First-principles data

Calculations on Ga2S3 (I41md) with r2SCAN and r2SCAN+rVV10 (remark: signs depend on the cell's orientation) yield an electrooptic constant r$_{33}$ of -1.62 pm/V, an electrooptic constant r$_{51}$ of -0.27 pm/V and an electrooptic constant r$_{13}$ of 0.21 pm/V.

With r2SCAN, we obtain for FeSi$_{4}$P$_{4}$ (#1) an average vibrational frequency of the iron atoms of 282 cm⁻¹, an average vibrational frequency of the silicon atoms of 344 cm⁻¹ and an average vibrational frequency of the phosphorus atoms of 337 cm⁻¹.

Calculations on Ta$_{3}$SBr$_{7}$ (#8) with r2SCAN+rVV10 yield an average vibrational frequency of the tantalum atoms of 149 cm⁻¹, an average vibrational frequency of the sulfur atoms of 330 cm⁻¹ and an average vibrational frequency of the bromine atoms of 141 cm⁻¹.

With r2SCAN, we obtain for Bi$_{2}$O$_{2}$(SeO$_{4}$) (#68) a root-mean-square displacement of Bi along one axis at 298 K of 0.089 Å, a root-mean-square displacement of Se along one axis at 298 K of 0.078 Å and a root-mean-square displacement of O along one axis at 298 K of 0.105 Å.

Calculations on Ba$_{3}$TiS$_{5}$ (#140) with r2SCAN and r2SCAN+rVV10 yield an ω$_{LO}$,max of 500 cm⁻¹.

Calculations on Pb$_{2}$GeS$_{4}$ (#14) with r2SCAN and r2SCAN+rVV10 yield an ε$_{∞}$ of 7.53, an ε$_{0}$ − ε$_{∞}$ of 18.6, an optical index n of 2.74, a Δn of 0.212, a below-gap reflectance of 0.217 and an α$_{el}$ of 29.2 Å³ per formula unit.

With HSE06, we obtain for CaF2 (P42/mnm) an ε$_{∞}$ of 1.96, an optical index n of 1.40, a Δn of 0.029, a below-gap reflectance of 0.028 and an α$_{el}$ of 2.74 Å³ per formula unit. When CaF2 (Fm-3m) is measured, the size of the birefringence is 0.0025 (evaporated film, from columnar microstructure, optic axis normal to film). When CaF2 (fluorite, Fm-3m) is measured, the electronic permittivity is 2.05 (300 K, FT-IR reflectivity and transmittance with Lorentz fit) and the refractive index is 1.42 (polycrystal, at 2000 nm).

With r2SCAN, we obtain for RhPtSb2 (P-3m1) a room-temperature resistivity of 21.0 uOhm cm.